Simulation summary

At the PBE0@PBE level, monoclinic Na2CO3 (+1.5% biaxial strain in the (001) plane, other dimensions held) shows a calculated band-gap energy of 6.3 eV.
At the PBE level, SrZn2Sb2 (P-3m1) (on the lattice of CaZn2Sb2) shows a calculated band-gap energy of 0.0 eV. As measured, unstrained SrZn2Sb2 (P-3m1) has a band gap of 0.27 eV (polycrystal, thermal gap from the Seebeck maximum).
At the r²SCAN+D3(BJ) level, Al2SeS (P-6m2) (at 1 GPa) shows a calculated band-gap energy of 1.5 eV.
According to r2SCAN, ScAl3N4 (Cm, No. 8) has a calculated band-gap energy of 4.3 eV.